PET-OMat-S (machine-learned potential) predicts that Ni3CoSi8 (space group Pm-3m, No. 221) ((111) in-plane biaxial strain of -0.5%) has an energy relative to the unstrained cell of 0.422 meV/atom and a mean in-plane stress, positive in tension of -1.093 GPa.
DFT-PBE gives In2NiPd (space group P21/m, No. 11) an energy of formation of -0.3 eV per atom.
DFT-PBEsol gives HfSiSe4 (space group P-4m2) an energy of formation of -0.5 eV per atom.
HSE06@PBE gives Mo4S6SeTe (space group Pm, No. 6) (+1.5% [010]/[001] shear strain) a theoretical band gap of 1.0 eV.
MACE-MPA-0 (machine-learned potential) predicts that Hf2Ag (space group I4/mmm) (at 6 GPa) (remark: without LO-TO splitting) has a top optical phonon of 165 cm⁻¹.
HSE06@PBE gives MoW2O9 (space group Cmmm, No. 65) ((001) in-plane biaxial strain of -1%) a theoretical smallest direct gap of 2.671 eV.
DFT-PBEsol predicts that SnZn2GeO6 (space group R3, No. 146) (remark: without LO-TO splitting) has a top optical phonon of 694 cm⁻¹.
MACE-MPA-0+D3(BJ) (machine-learned potential) predicts that AgNa2TlO2 (space group I4mm, No. 107) has an energy of formation of -0.9 eV per atom.
DFT-PBEsol gives AgTe3 (space group R3m, No. 160) (lattice parameters set to InTe3 values) a mean distance to the nearest neighbour of 2.925 Å and a mean distance from the Ag site to its 6 nearest neighbours of 2.865 Å.
DFT-HSE06 predicts that a sheet of Bi2InSbTe6 (remark: doubtful) has an ionization potential of 5.7 eV.
PET-MAD-S 1.6 (machine-learned potential) predicts that SiGe (space group R-3m, No. 166) (+2% uniaxial deformation along [11-20]) (remark: without LO-TO splitting) has a top optical phonon of 484 cm⁻¹. When Si0.5Ge0.5 (diamond-type random alloy, Fd-3m) is measured, the highest zone-centre phonon is 490 cm⁻¹ (film, 300 K, Raman scattering).
SCAN predicts that a nanosheet of AuCl (under an in-plane biaxial strain of +0.5%) has an electron affinity of 3.1 eV.
DFT-PBEsol predicts that InGa4Al3N8 (space group Cm) has a mean electron mass of 0.19 electron masses.
PBE+D3(BJ) gives β-HfNBr a density of 8.284 g/cm³, a mean distance to the nearest neighbour of 2.370 Å, a lattice constant a of 3.599 Å, a lattice constant c of 29.20 Å and a mean distance from the Br site to its 6 nearest neighbours of 3.022 Å. Experimentally, HfNBr (R-3m) has a = 3.61, c = 29.294 Å (single crystal, single-crystal X-ray diffraction).
DFT (LDA) gives ZnCd5Te6 (space group P3m1, No. 156) ((11-20) in-plane biaxial strain of +2.25%) (remark: doubtful) an energy relative to the unstrained cell of 7.110 meV/atom.
DFT-r2SCAN predicts that NbW2Mo3C6 (space group P3m1) (+4.5% uniaxial strain along [11-20]) has a lattice constant a of 2.934 Å, a lattice constant c of 16.95 Å, a density of 10.48 g/cm³, a mean distance to the nearest neighbour of 2.185 Å, a shortest distance from Mo to its first shell of neighbours of 2.158 Å and a longest distance from Mo to its first shell of neighbours of 2.251 Å.
DFT (LDA) gives CuI (space group P4/nmm, No. 129) (ε = +2% along [110], all other strain components zero) (remark: without LO-TO splitting) a top optical phonon of 178 cm⁻¹. Experiment gives unstrained CuI (F-43m) a highest zone-centre phonon of 133 cm⁻¹ (single crystal, 80 K, Raman).
SCAN gives W2Mo2Te5SSe2 (space group Cm) (+2.4% biaxial strain in the (100) plane) a theoretical band gap of 0.5 eV.
r2SCAN+rVV10 gives WTeO3Se3 (space group Cmm2, No. 35) a density of states within about 0.2 eV of the Fermi level of 0.581 states/eV per atom.
LAK gives TiNa2Cl6 (space group Fm-3m, No. 225) (remark: doubtful) a mean electron mass of 2.32 electron masses.
DFT-PBEsol gives CaK2C2O6 (space group R-3m, No. 166) a theoretical band gap of 4.4 eV.
DFT-r2SCAN gives GaZn2CuS4 (space group I-42m, No. 121) (ε = +2% along [001], all other strain components zero) a mean electron mass of 0.18 electron masses.
SCAN predicts that NbVCN (space group P3m1, No. 156) has an energy of formation of -0.8 eV per atom.
DFT-r2SCAN predicts that Cu2CaO4 (space group I41/a, No. 88) ((001) in-plane biaxial strain of -3%) has a theoretical smallest direct gap of 1.025 eV.
MACE-MPA-0 (machine-learned potential) gives InSn (space group Fd-3m, No. 227) a volume of 27 Å³ per atom.
LAK predicts that Cr2AlNbSe6 (space group R3) has a density of states within about 0.2 eV of the Fermi level of 0.242 states/eV per atom, a spin polarisation near the Fermi level of -99.60 % and a largest spin moment on one atom of 2.912 μB.
DFT-PBE gives a nanosheet of Pb3GeSSe2Te (uniaxially strained by +1.5% along a shortest lattice vector, transverse dimensions unchanged) (remark: doubtful) an electron affinity of 3.6 eV.
DFT-r2SCAN predicts that TaMnBa4O8 (space group Cmmm, No. 65) has a net moment of 0.0 μB per atom.
DFT-PBE predicts that NiPt3GeSi3 (space group Pm, No. 6) (under 4 GPa pressure) has a volume of 15 Å³ per atom.
PET-OMAD-S (machine-learned potential) predicts that SnSi4C5 (space group R3m) has an elastic constant C44 of 118.4 GPa.
PET-MAD-S 1.6 (machine-learned potential) predicts that elpasolite AlNaK2F6 ((111) in-plane biaxial strain of -2.25%) has a volume of 13 Å³ per atom. In the lab, unstrained AlNaK2F6 (Fm-3m) shows a volume of 13.36 Å³/atom (diffraction).
mBJ predicts that spinel Ni2GeO4 (+1.5% biaxial strain in (001), no Poisson relaxation) has a hole mass (harmonic mean over directions) of 1.874 m_e and a largest spin moment on one atom of 1.787 μB. When unstrained Ni2GeO4 (cubic, Fd-3m) is measured, the ordered moment is 2.2 μB (for Ni, 4.2 K).